Relaxed structures from a DFT study of Pt on Sc's site in Sc2O3 (Ia-3)

They can include metastable forms and reference structures, such as a clean host or a free molecule. Learned potentials proposed many of the starting structures, and made any amorphous part.

A periodic cell (O48PtSc31, charge +2, net moment 1 μB), relaxed in HSE06 with forces of up to 0.40 eV/Å left:
80
Lattice="0 0 -9.8336 0 9.8336 0 9.8336 0 0" pbc="T T T"
O 6.303 3.639 -8.891
O 1.38 6.236 -8.887
O 8.505 8.55 -8.891
O 3.371 1.224 -8.819
O 0.922 3.558 -8.552
O 6.19 0.957 -8.457
O 8.889 1.394 -8.549
O 3.619 3.946 -8.452
O 5.825 6.335 -8.545
O 3.99 8.559 -8.469
O 8.527 5.871 -8.435
O 1.415 8.919 -8.387
Sc 4.944 2.49 -7.734
Sc 9.823 7.345 -7.704
Pt 2.84 0 -7.377
Sc 7.732 -0.001 -7.377
Sc 2.108 4.917 -7.377
Sc 7.022 4.918 -7.377
Sc 9.823 2.488 -7.051
Sc 4.943 7.345 -7.021
O 1.414 0.915 -6.369
O 3.99 1.273 -6.286
O 8.527 3.962 -6.32
O 3.619 5.888 -6.302
O 6.189 8.877 -6.298
O 5.826 3.499 -6.21
O 0.921 6.277 -6.202
O 8.889 8.44 -6.206
O 8.504 1.284 -5.864
O 1.381 3.599 -5.867
O 6.302 6.195 -5.864
O 3.371 8.609 -5.935
Sc 2.462 2.114 -4.893
Sc 7.383 2.8 -4.922
Sc 4.912 4.918 -4.911
Sc 9.815 4.897 -4.915
Sc 2.397 6.98 -4.896
Sc 7.382 7.708 -4.915
Sc 4.965 9.83 -4.885
Sc 9.827 9.795 -4.901
O 6.309 1.278 -3.991
O 3.526 3.622 -3.984
O 8.446 6.204 -3.971
O 1.393 8.528 -3.959
O 0.955 1.386 -3.661
O 3.64 0.939 -3.552
O 8.881 3.519 -3.635
O 3.96 6.317 -3.634
O 5.859 8.441 -3.626
O 6.204 3.969 -3.538
O 1.281 5.844 -3.53
O 8.553 8.893 -3.533
Sc 4.92 2.469 -2.811
Sc 9.826 7.363 -2.792
Sc 2.122 0 -2.461
Sc 7.039 0 -2.461
Sc 2.81 4.917 -2.461
Sc 7.713 4.917 -2.461
Sc 9.825 2.471 -2.13
Sc 4.919 7.364 -2.111
O 8.553 0.941 -1.389
O 1.281 3.99 -1.392
O 6.204 5.865 -1.383
O 3.641 8.895 -1.37
O 5.858 1.393 -1.296
O 3.959 3.517 -1.288
O 8.88 6.315 -1.286
O 0.954 8.448 -1.26
O 1.393 1.306 -0.962
O 8.446 3.63 -0.95
O 3.527 6.212 -0.937
O 6.309 8.557 -0.931
Sc 4.966 0.004 -0.036
Sc 9.827 0.039 -0.022
Sc 7.382 2.126 -0.006
Sc 2.398 2.854 -0.024
Sc 4.912 4.915 -0.01
Sc 9.816 4.937 -0.007
Sc 7.382 7.035 0.001
Sc 2.463 7.719 -0.031

A periodic cell (O48PtSc31, charge +1), relaxed in HSE06 with forces of up to 0.13 eV/Å left:
80
Lattice="0 0 -9.8336 0 9.8336 0 9.8336 0 0" pbc="T T T"
Sc 7.379 7.037 -9.83
O 3.405 1.282 -8.897
O 6.3 3.635 -8.897
O 1.385 6.222 -8.895
O 8.493 8.552 -8.891
O 6.197 0.955 -8.459
O 8.895 1.39 -8.544
O 0.923 3.55 -8.548
O 3.618 3.969 -8.453
O 5.827 6.333 -8.54
O 4.012 8.555 -8.471
O 8.528 5.87 -8.437
O 1.399 8.894 -8.408
Sc 4.926 2.477 -7.75
Sc 0.009 7.362 -7.716
Pt 2.87 0.002 -7.379
Sc 7.73 0 -7.378
Sc 2.102 4.917 -7.378
Sc 7.019 4.917 -7.378
Sc 0.008 2.472 -7.041
Sc 4.925 7.356 -7.003
O 1.399 0.941 -6.347
O 4.012 1.278 -6.283
O 8.528 3.963 -6.316
O 3.618 5.863 -6.303
O 6.197 8.878 -6.297
O 5.827 3.501 -6.214
O 0.922 6.285 -6.207
O 8.895 8.443 -6.211
O 8.495 1.281 -5.864
O 1.384 3.613 -5.861
O 6.301 6.198 -5.858
O 3.403 8.553 -5.861
Sc 2.458 2.104 -4.907
Sc 7.378 2.795 -4.926
Sc 4.911 4.915 -4.915
Sc 9.818 4.901 -4.915
Sc 2.414 6.995 -4.907
Sc 7.386 7.717 -4.915
Sc 0.017 9.803 -4.919
Sc 4.934 9.803 -4.895
O 6.3 1.274 -3.992
O 3.527 3.618 -3.987
O 8.442 6.206 -3.972
O 1.379 8.53 -3.95
O 0.95 1.391 -3.66
O 8.879 3.518 -3.635
O 3.963 6.308 -3.628
O 5.859 8.434 -3.624
O 3.63 0.938 -3.549
O 6.204 3.97 -3.538
O 1.277 5.846 -3.525
O 8.548 8.898 -3.537
Sc 4.918 2.464 -2.816
Sc 9.826 7.37 -2.797
Sc 2.107 0.002 -2.462
Sc 7.035 0 -2.46
Sc 2.806 4.916 -2.46
Sc 7.716 4.917 -2.46
Sc 9.826 2.464 -2.123
Sc 4.917 7.37 -2.106
O 8.548 0.936 -1.383
O 1.276 3.989 -1.396
O 6.203 5.865 -1.384
O 3.629 8.896 -1.373
O 5.858 1.401 -1.297
O 3.963 3.526 -1.293
O 8.88 6.315 -1.286
O 0.951 8.444 -1.262
O 1.377 1.303 -0.971
O 8.442 3.628 -0.949
O 3.527 6.216 -0.935
O 6.3 8.559 -0.929
Sc 0.017 0.03 -0.001
Sc 4.932 0.031 -0.027
Sc 7.387 2.117 -0.005
Sc 2.413 2.839 -0.015
Sc 4.911 4.92 -0.007
Sc 9.817 4.932 -0.006
Sc 2.459 7.731 -0.014

A periodic cell (O48PtSc31, net moment 1 μB), relaxed in HSE06 with forces of up to 0.11 eV/Å left:
80
Lattice="0 0 -9.8336 0 9.8336 0 9.8336 0 0" pbc="T T T"
Sc 4.908 4.931 -9.832
Sc 7.37 7.033 -9.831
O 3.622 1.405 -9.091
O 6.297 3.633 -8.902
O 1.38 6.218 -8.895
O 8.465 8.544 -8.893
O 8.901 1.393 -8.551
O 6.228 0.942 -8.45
O 0.927 3.543 -8.55
O 3.613 3.998 -8.453
O 5.83 6.337 -8.539
O 3.939 8.543 -8.464
O 8.524 5.857 -8.442
O 1.297 8.882 -8.434
Sc 4.903 2.445 -7.776
Sc 9.827 7.357 -7.715
Pt 2.711 0 -7.377
Sc 7.739 0 -7.378
Sc 2.1 4.917 -7.378
Sc 7.001 4.917 -7.378
Sc 9.827 2.477 -7.041
Sc 4.902 7.388 -6.977
O 1.297 0.954 -6.321
O 3.938 1.29 -6.289
O 8.524 3.977 -6.312
O 3.613 5.834 -6.303
O 6.229 8.891 -6.305
O 5.83 3.498 -6.215
O 0.926 6.291 -6.206
O 8.901 8.441 -6.204
O 8.467 1.29 -5.862
O 1.379 3.616 -5.86
O 6.299 6.201 -5.854
O 3.622 8.43 -5.664
Sc 2.459 2.096 -4.92
Sc 7.369 2.8 -4.925
Sc 4.908 4.904 -4.923
Sc 9.826 4.908 -4.914
Sc 2.456 6.994 -4.898
Sc 7.379 7.721 -4.914
Sc 0.001 9.815 -4.908
Sc 4.925 9.803 -4.919
O 6.31 1.286 -3.983
O 3.523 3.61 -3.994
O 8.444 6.206 -3.974
O 1.377 8.535 -3.964
O 0.949 1.391 -3.644
O 8.884 3.522 -3.634
O 3.983 6.273 -3.604
O 5.879 8.438 -3.616
O 3.629 0.946 -3.542
O 6.208 3.974 -3.536
O 1.28 5.848 -3.519
O 8.55 8.893 -3.531
Sc 4.922 2.458 -2.814
Sc 9.832 7.371 -2.803
Sc 2.113 0.002 -2.462
Sc 7.029 0 -2.46
Sc 2.814 4.916 -2.461
Sc 7.721 4.917 -2.461
Sc 9.832 2.464 -2.119
Sc 4.921 7.376 -2.108
O 8.55 0.941 -1.391
O 1.279 3.987 -1.402
O 6.207 5.861 -1.385
O 3.628 8.888 -1.38
O 5.879 1.397 -1.305
O 3.984 3.561 -1.316
O 8.885 6.311 -1.288
O 0.95 8.444 -1.278
O 1.375 1.298 -0.957
O 8.444 3.628 -0.948
O 3.522 6.224 -0.928
O 6.309 8.548 -0.938
Sc 0 0.018 -0.012
Sc 4.924 0.032 -0.003
Sc 7.379 2.113 -0.006
Sc 2.454 2.839 -0.024
Sc 9.825 4.926 -0.007
Sc 2.46 7.738 -0.001

A periodic cell (O48PtSc31, charge -1), relaxed in HSE06:
80
Lattice="0 0 -9.8336 0 9.8336 0 9.8336 0 0" pbc="T T T"
Sc 4.926 0.021 -9.829
Sc 2.457 7.747 -9.827
O 3.816 1.541 -9.299
O 6.297 3.631 -8.911
O 1.374 6.211 -8.904
O 8.441 8.537 -8.902
O 8.897 1.394 -8.563
O 0.918 3.544 -8.559
O 6.245 0.93 -8.45
O 3.602 4.013 -8.457
O 8.518 5.842 -8.454
O 5.827 6.335 -8.546
O 3.886 8.555 -8.457
O 1.214 8.848 -8.463
Sc 4.883 2.416 -7.804
Sc 9.816 7.35 -7.717
Sc 2.089 4.914 -7.385
Sc 6.987 4.914 -7.385
Pt 2.565 9.83 -7.386
Sc 7.741 9.83 -7.385
Sc 9.816 2.477 -7.053
Sc 4.883 7.411 -6.965
O 1.214 0.979 -6.309
O 3.886 1.272 -6.313
O 8.518 3.985 -6.316
O 3.603 5.814 -6.312
O 6.246 8.897 -6.319
O 5.827 3.493 -6.223
O 0.917 6.284 -6.211
O 8.896 8.434 -6.207
O 8.441 1.29 -5.867
O 1.374 3.616 -5.866
O 6.297 6.197 -5.859
O 3.816 8.287 -5.471
Sc 2.457 2.08 -4.944
Sc 7.363 2.802 -4.937
Sc 4.903 4.894 -4.934
Sc 9.828 4.906 -4.923
Sc 2.474 6.989 -4.901
Sc 7.374 7.719 -4.918
Sc 0.002 9.807 -4.923
Sc 4.926 9.807 -4.941
O 6.317 1.292 -3.988
O 3.52 3.596 -4.015
O 8.444 6.201 -3.979
O 1.386 8.534 -3.977
O 0.948 1.381 -3.641
O 8.887 3.518 -3.638
O 3.996 6.231 -3.586
O 5.917 8.437 -3.603
O 3.632 0.947 -3.546
O 6.21 3.972 -3.543
O 1.28 5.845 -3.523
O 8.562 8.887 -3.534
Sc 4.925 2.452 -2.818
Sc 0.005 7.372 -2.814
Sc 2.822 4.913 -2.468
Sc 7.721 4.914 -2.468
Sc 2.121 9.832 -2.469
Sc 7.033 9.83 -2.467
Sc 0.005 2.456 -2.122
Sc 4.925 7.375 -2.119
O 8.562 0.941 -1.403
O 3.996 3.596 -1.35
O 1.28 3.983 -1.413
O 6.209 5.856 -1.392
O 3.632 8.881 -1.389
O 5.917 1.392 -1.334
O 8.887 6.309 -1.299
O 0.948 8.447 -1.295
O 1.386 1.293 -0.96
O 8.443 3.626 -0.957
O 3.52 6.231 -0.922
O 6.317 8.536 -0.948
Sc 0 0.02 -0.014
Sc 7.374 2.108 -0.017
Sc 2.473 2.839 -0.036
Sc 4.902 4.934 -0.002
Sc 9.828 4.921 -0.014
Sc 7.364 7.026 -0.001

A periodic cell (O48PtSc31, charge -2, net moment 1 μB), relaxed in HSE06:
80
Lattice="0 0 -9.8336 0 9.8336 0 9.8336 0 0" pbc="T T T"
Sc 4.884 0.018 -9.793
Sc 4.907 4.939 -9.823
Sc 7.37 7.028 -9.829
O 3.683 1.439 -9.107
O 6.299 3.635 -8.91
O 1.384 6.223 -8.91
O 8.417 8.547 -8.902
O 8.884 1.405 -8.566
O 0.934 3.54 -8.551
O 4.055 8.305 -8.624
O 1.185 8.944 -8.591
O 3.611 4.022 -8.451
O 8.554 5.862 -8.453
O 5.886 6.293 -8.526
O 6.227 0.94 -8.444
Sc 4.868 2.418 -7.742
Sc 0.036 7.409 -7.721
Sc 7.734 0.008 -7.39
Sc 2.087 4.922 -7.383
Sc 7.024 4.921 -7.38
Sc 0.018 2.435 -7.03
Sc 4.908 7.401 -7.001
Pt 2.44 8.979 -7.036
O 1.235 0.974 -6.26
O 8.555 3.972 -6.312
O 3.607 5.844 -6.305
O 6.231 8.914 -6.325
O 5.894 3.58 -6.223
O 0.871 6.229 -6.216
O 8.879 8.441 -6.213
O 4.103 1.559 -6.095
O 8.422 1.293 -5.871
O 1.398 3.619 -5.866
O 6.301 6.229 -5.853
O 3.733 8.454 -5.534
Sc 4.958 0.096 -4.955
Sc 2.491 2.081 -4.972
Sc 2.422 7.023 -4.951
Sc 7.371 2.827 -4.939
Sc 0 4.895 -4.923
Sc 4.906 4.92 -4.927
Sc 7.367 7.746 -4.914
Sc 0.035 9.826 -4.948
O 6.343 1.325 -3.951
O 3.522 3.64 -3.977
O 8.435 6.206 -3.981
O 1.376 8.537 -3.957
O 0.938 1.385 -3.619
O 8.88 3.527 -3.627
O 3.983 6.293 -3.617
O 5.888 8.467 -3.617
O 3.636 0.963 -3.506
O 6.206 3.995 -3.532
O 1.283 5.86 -3.54
O 8.545 8.894 -3.528
Sc 4.914 2.474 -2.806
Sc 9.826 7.385 -2.824
Sc 2.105 0.015 -2.472
Sc 7.016 0.004 -2.458
Sc 2.82 4.931 -2.473
Sc 7.721 4.928 -2.462
Sc 0.009 2.469 -2.119
Sc 4.913 7.399 -2.12
O 8.53 0.973 -1.418
O 1.284 3.998 -1.409
O 6.204 5.865 -1.391
O 3.616 8.899 -1.402
O 5.87 1.399 -1.301
O 3.991 3.576 -1.313
O 8.888 6.313 -1.298
O 0.925 8.456 -1.327
O 1.371 1.31 -0.961
O 3.519 6.224 -0.953
O 6.315 8.543 -0.952
O 8.439 3.642 -0.947
Sc 9.8 0.022 -0.052
Sc 7.353 2.121 -0.005
Sc 2.482 2.818 -0.01
Sc 9.832 4.927 -0.002
Sc 2.463 7.751 -0.004

A periodic cell (O48PtSc31, charge -3), relaxed in HSE06 with forces of up to 0.13 eV/Å left:
80
Lattice="0 0 -9.8336 0 9.8336 0 9.8336 0 0" pbc="T T T"
Sc 4.909 4.936 -9.82
Sc 7.361 7.032 -9.819
Sc 2.531 7.78 -9.752
O 3.696 1.441 -9.127
O 6.3 3.626 -8.91
O 1.384 6.218 -8.921
O 8.42 8.546 -8.9
O 4.283 8.292 -8.797
O 8.887 1.406 -8.566
O 0.93 3.549 -8.551
O 6.237 0.954 -8.457
O 3.607 4.02 -8.451
O 8.548 5.851 -8.452
O 5.888 6.258 -8.521
O 1.2 8.935 -8.545
Sc 4.862 2.409 -7.748
Sc 0.047 7.404 -7.706
Sc 7.72 0.01 -7.389
Sc 2.079 4.932 -7.374
Sc 7.006 4.928 -7.372
Sc 9.828 2.466 -7.024
Sc 4.833 7.437 -7.047
Pt 2.402 8.783 -6.972
O 8.532 3.985 -6.29
O 3.597 5.798 -6.284
O 6.204 8.927 -6.337
O 1.192 1.107 -6.249
O 5.882 3.575 -6.22
O 0.823 6.198 -6.209
O 8.854 8.438 -6.222
O 4.086 1.55 -6.105
O 8.399 1.289 -5.878
O 6.284 6.239 -5.855
O 1.394 3.664 -5.847
O 3.723 8.42 -5.5
Sc 4.933 0.092 -4.96
Sc 2.472 2.101 -4.982
Sc 2.396 7.003 -4.954
Sc 0.094 9.803 -5.011
Sc 7.363 2.822 -4.94
Sc 4.902 4.936 -4.926
Sc 9.82 4.895 -4.906
Sc 7.349 7.75 -4.928
O 6.326 1.325 -3.97
O 3.519 3.649 -3.969
O 8.417 6.212 -3.966
O 1.374 8.525 -3.924
O 0.939 1.374 -3.613
O 8.871 3.515 -3.617
O 3.984 6.293 -3.598
O 5.885 8.472 -3.629
O 8.555 8.9 -3.551
O 3.627 0.972 -3.51
O 6.206 3.996 -3.528
O 1.266 5.857 -3.52
Sc 4.907 2.477 -2.819
Sc 9.821 7.402 -2.806
Sc 2.1 0.006 -2.464
Sc 7.043 0.011 -2.488
Sc 2.82 4.941 -2.462
Sc 7.718 4.927 -2.456
Sc 0.015 2.456 -2.117
Sc 4.912 7.41 -2.116
O 8.552 0.963 -1.413
O 1.286 3.992 -1.407
O 6.202 5.866 -1.385
O 3.623 8.911 -1.431
O 5.906 1.426 -1.329
O 3.991 3.576 -1.314
O 8.879 6.317 -1.289
O 0.932 8.458 -1.298
O 6.37 8.553 -1.005
O 1.377 1.31 -0.947
O 8.445 3.642 -0.945
O 3.521 6.225 -0.94
Sc 4.924 0.031 -0.004
Sc 9.821 0.011 -0.029
Sc 7.369 2.123 -0.008
Sc 2.483 2.82 -0.003
Sc 0.003 4.939 0

A periodic cell (O48PtSc31, charge +3), relaxed in HSE06 with forces of up to 0.23 eV/Å left:
80
Lattice="0 0 -9.8336 0 9.8336 0 9.8336 0 0" pbc="T T T"
O 6.305 3.638 -8.894
O 1.374 6.25 -8.886
O 8.51 8.544 -8.897
O 3.368 1.156 -8.766
O 8.883 1.391 -8.561
O 0.919 3.566 -8.566
O 5.827 6.334 -8.559
O 6.181 0.953 -8.463
O 3.617 3.917 -8.459
O 3.968 8.554 -8.473
O 8.522 5.863 -8.443
O 1.411 8.936 -8.385
Sc 4.962 2.498 -7.725
Sc 9.794 7.32 -7.701
Sc 2.109 4.914 -7.385
Sc 7.021 4.914 -7.384
Pt 2.785 9.831 -7.385
Sc 7.732 9.83 -7.384
Sc 9.794 2.507 -7.068
Sc 4.961 7.329 -7.043
O 1.411 0.891 -6.383
O 3.967 1.272 -6.296
O 8.523 3.963 -6.327
O 3.617 5.908 -6.311
O 6.18 8.874 -6.308
O 5.827 3.494 -6.21
O 0.918 6.262 -6.205
O 8.883 8.437 -6.209
O 3.365 8.671 -6.003
O 8.51 1.283 -5.873
O 1.375 3.579 -5.884
O 6.306 6.19 -5.876
Sc 4.997 0.022 -4.882
Sc 2.467 2.124 -4.884
Sc 7.387 2.801 -4.924
Sc 4.916 4.92 -4.918
Sc 9.809 4.889 -4.922
Sc 2.382 6.955 -4.891
Sc 7.38 7.697 -4.924
Sc 9.802 9.788 -4.887
O 6.322 1.281 -3.994
O 3.53 3.624 -3.99
O 8.449 6.199 -3.977
O 1.418 8.527 -3.991
O 0.962 1.378 -3.662
O 3.652 0.942 -3.56
O 8.883 3.514 -3.64
O 3.958 6.315 -3.645
O 5.864 8.445 -3.637
O 6.204 3.968 -3.546
O 1.286 5.839 -3.538
O 8.56 8.883 -3.532
Sc 4.924 2.47 -2.809
Sc 9.826 7.355 -2.794
Sc 2.819 4.913 -2.468
Sc 7.71 4.914 -2.468
Sc 2.14 9.831 -2.468
Sc 7.042 9.83 -2.469
Sc 9.826 2.473 -2.143
Sc 4.924 7.357 -2.129
O 8.56 0.944 -1.405
O 1.286 3.99 -1.398
O 6.203 5.861 -1.39
O 3.652 8.885 -1.377
O 5.862 1.382 -1.3
O 3.958 3.513 -1.293
O 8.883 6.314 -1.297
O 0.962 8.449 -1.273
O 8.449 3.628 -0.959
O 1.419 1.3 -0.945
O 3.529 6.205 -0.947
O 6.322 8.547 -0.944
Sc 2.468 7.704 -0.052
Sc 4.997 9.805 -0.055
Sc 9.802 0.04 -0.05
Sc 7.379 2.131 -0.013
Sc 2.383 2.873 -0.046
Sc 4.916 4.907 -0.019
Sc 9.809 4.939 -0.014
Sc 7.387 7.027 -0.012

A periodic cell (O48PtSc31, charge +2, net moment 1 μB), relaxed in DD-RSH-CAM:
80
Lattice="0 0 -9.8336 0 9.8336 0 9.8336 0 0" pbc="T T T"
O 6.297 3.635 -8.889
O 1.375 6.239 -8.884
O 8.51 8.549 -8.887
O 3.379 1.223 -8.805
O 6.191 0.96 -8.464
O 8.888 1.387 -8.545
O 0.924 3.564 -8.549
O 3.616 3.94 -8.457
O 5.829 6.329 -8.544
O 3.987 8.569 -8.464
O 8.523 5.872 -8.442
O 1.42 8.915 -8.391
Sc 4.947 2.49 -7.73
Sc 9.82 7.344 -7.705
Pt 2.826 0 -7.378
Sc 7.732 0 -7.377
Sc 2.107 4.917 -7.378
Sc 7.023 4.917 -7.378
Sc 9.82 2.489 -7.05
Sc 4.947 7.344 -7.025
O 1.42 0.92 -6.364
O 3.987 1.264 -6.291
O 8.523 3.961 -6.313
O 3.616 5.894 -6.298
O 6.191 8.874 -6.292
O 5.829 3.505 -6.21
O 0.924 6.27 -6.206
O 8.888 8.447 -6.21
O 8.51 1.285 -5.868
O 1.375 3.595 -5.871
O 6.297 6.198 -5.866
O 3.378 8.611 -5.949
Sc 4.968 0.002 -4.886
Sc 2.458 2.116 -4.891
Sc 7.385 2.799 -4.92
Sc 4.913 4.92 -4.91
Sc 9.815 4.897 -4.914
Sc 2.394 6.979 -4.898
Sc 7.383 7.708 -4.915
Sc 9.826 9.795 -4.898
O 6.304 1.282 -3.989
O 3.533 3.618 -3.982
O 8.451 6.207 -3.969
O 1.39 8.525 -3.96
O 0.957 1.379 -3.659
O 3.636 0.941 -3.559
O 8.88 3.523 -3.631
O 3.956 6.311 -3.631
O 5.86 8.447 -3.624
O 6.207 3.968 -3.542
O 1.286 5.846 -3.538
O 8.549 8.89 -3.538
Sc 4.92 2.469 -2.809
Sc 9.827 7.364 -2.793
Sc 2.119 0.001 -2.461
Sc 7.04 0 -2.461
Sc 2.809 4.917 -2.461
Sc 7.715 4.917 -2.461
Sc 9.827 2.47 -2.128
Sc 4.92 7.365 -2.113
O 8.549 0.944 -1.384
O 1.286 3.988 -1.384
O 6.207 5.867 -1.379
O 3.636 8.893 -1.362
O 5.859 1.387 -1.298
O 3.956 3.523 -1.291
O 8.88 6.31 -1.29
O 0.957 8.455 -1.263
O 1.39 1.309 -0.962
O 8.451 3.626 -0.952
O 3.533 6.216 -0.939
O 6.304 8.553 -0.933
Sc 9.825 0.039 -0.024
Sc 7.383 2.125 -0.006
Sc 2.394 2.855 -0.023
Sc 4.913 4.915 -0.011
Sc 9.815 4.937 -0.007
Sc 7.385 7.034 -0.002
Sc 2.458 7.718 -0.03
Sc 4.968 9.832 -0.036

A periodic cell (O48PtSc31, charge +1), relaxed in DD-RSH-CAM:
80
Lattice="0 0 -9.8336 0 9.8336 0 9.8336 0 0" pbc="T T T"
Sc 7.376 7.041 -9.826
O 3.4 1.284 -8.889
O 6.295 3.634 -8.894
O 1.38 6.226 -8.892
O 8.504 8.55 -8.888
O 6.202 0.959 -8.464
O 8.893 1.387 -8.541
O 0.924 3.559 -8.547
O 3.615 3.966 -8.457
O 5.828 6.327 -8.536
O 4.016 8.571 -8.465
O 8.527 5.874 -8.444
O 1.408 8.889 -8.414
Sc 4.924 2.475 -7.753
Sc 0.013 7.363 -7.711
Sc 7.732 0 -7.377
Sc 2.103 4.917 -7.377
Sc 7.02 4.918 -7.377
Pt 2.868 9.832 -7.377
Sc 0.013 2.47 -7.044
Sc 4.924 7.36 -7.003
O 1.409 0.945 -6.343
O 4.016 1.262 -6.291
O 8.526 3.96 -6.312
O 3.616 5.869 -6.297
O 6.201 8.875 -6.291
O 5.828 3.507 -6.219
O 0.924 6.275 -6.207
O 8.893 8.446 -6.214
O 8.503 1.284 -5.867
O 1.38 3.608 -5.862
O 6.294 6.201 -5.86
O 3.4 8.548 -5.865
Sc 2.46 2.102 -4.909
Sc 7.377 2.794 -4.929
Sc 4.909 4.914 -4.915
Sc 9.818 4.9 -4.915
Sc 2.412 6.994 -4.906
Sc 7.385 7.716 -4.916
Sc 0.018 9.8 -4.922
Sc 4.933 9.8 -4.897
O 6.294 1.278 -3.991
O 3.532 3.615 -3.985
O 8.446 6.208 -3.969
O 1.372 8.525 -3.944
O 0.953 1.382 -3.657
O 3.628 0.937 -3.558
O 8.874 3.524 -3.633
O 3.961 6.301 -3.623
O 5.861 8.438 -3.62
O 6.206 3.965 -3.544
O 1.276 5.847 -3.53
O 8.545 8.893 -3.542
Sc 4.915 2.463 -2.818
Sc 9.825 7.368 -2.795
Sc 2.111 0 -2.461
Sc 7.034 0 -2.461
Sc 2.803 4.917 -2.461
Sc 7.713 4.917 -2.461
Sc 9.825 2.466 -2.127
Sc 4.915 7.371 -2.104
O 8.544 0.941 -1.38
O 1.277 3.986 -1.392
O 6.207 5.869 -1.377
O 3.629 8.897 -1.363
O 5.861 1.397 -1.302
O 3.961 3.533 -1.299
O 8.873 6.309 -1.287
O 0.952 8.451 -1.264
O 1.372 1.31 -0.978
O 8.447 3.626 -0.952
O 3.533 6.219 -0.936
O 6.295 8.557 -0.932
Sc 0.019 0.035 -0.001
Sc 4.934 0.035 -0.024
Sc 7.385 2.118 -0.006
Sc 2.413 2.84 -0.014
Sc 4.909 4.919 -0.006
Sc 9.819 4.934 -0.007
Sc 2.46 7.732 -0.013

A periodic cell (O48PtSc31, net moment 1 μB), relaxed in DD-RSH-CAM:
80
Lattice="0 0 -9.8336 0 9.8336 0 9.8336 0 0" pbc="T T T"
Sc 7.369 7.034 -9.829
O 3.63 1.413 -9.088
O 6.293 3.631 -8.898
O 1.374 6.224 -8.892
O 8.474 8.541 -8.891
O 6.232 0.947 -8.457
O 8.896 1.389 -8.547
O 0.928 3.551 -8.547
O 3.612 3.998 -8.458
O 5.833 6.328 -8.537
O 3.934 8.556 -8.461
O 8.523 5.859 -8.448
O 1.299 8.878 -8.44
Sc 4.904 2.445 -7.774
Sc 9.827 7.356 -7.711
Pt 2.7 0 -7.378
Sc 7.737 -0.001 -7.377
Sc 2.1 4.917 -7.377
Sc 7.003 4.918 -7.377
Sc 9.827 2.477 -7.043
Sc 4.904 7.389 -6.981
O 1.299 0.956 -6.316
O 3.935 1.277 -6.294
O 8.523 3.974 -6.308
O 3.612 5.836 -6.296
O 6.232 8.887 -6.298
O 5.833 3.506 -6.218
O 0.928 6.283 -6.208
O 8.897 8.445 -6.208
O 8.473 1.293 -5.864
O 1.374 3.61 -5.862
O 6.292 6.204 -5.856
O 3.629 8.421 -5.667
Sc 2.46 2.095 -4.921
Sc 7.37 2.801 -4.926
Sc 4.909 4.904 -4.921
Sc 9.826 4.908 -4.915
Sc 2.454 6.994 -4.898
Sc 7.38 7.719 -4.914
Sc 4.924 9.799 -4.919
Sc 9.832 9.809 -4.91
O 6.304 1.291 -3.982
O 3.529 3.606 -3.994
O 8.45 6.207 -3.97
O 1.373 8.533 -3.96
O 0.949 1.381 -3.642
O 8.883 3.527 -3.629
O 3.98 6.268 -3.602
O 5.881 8.441 -3.612
O 3.627 0.946 -3.548
O 6.211 3.97 -3.542
O 1.284 5.848 -3.524
O 8.545 8.89 -3.534
Sc 4.921 2.459 -2.815
Sc 0.001 7.37 -2.804
Sc 2.114 0 -2.461
Sc 7.025 0 -2.461
Sc 2.816 4.917 -2.461
Sc 7.718 4.917 -2.461
Sc 0 2.463 -2.117
Sc 4.921 7.375 -2.106
O 8.545 0.943 -1.387
O 1.284 3.985 -1.398
O 6.211 5.864 -1.379
O 3.627 8.888 -1.373
O 5.881 1.393 -1.309
O 3.98 3.566 -1.32
O 8.882 6.306 -1.292
O 0.949 8.452 -1.279
O 1.373 1.301 -0.962
O 8.45 3.626 -0.951
O 3.529 6.228 -0.928
O 6.304 8.544 -0.94
Sc -0.001 0.025 -0.011
Sc 4.924 0.035 -0.002
Sc 7.379 2.114 -0.007
Sc 2.454 2.84 -0.023
Sc 4.909 4.93 -0.001
Sc 9.827 4.926 -0.007
Sc 2.46 7.739 -0.002
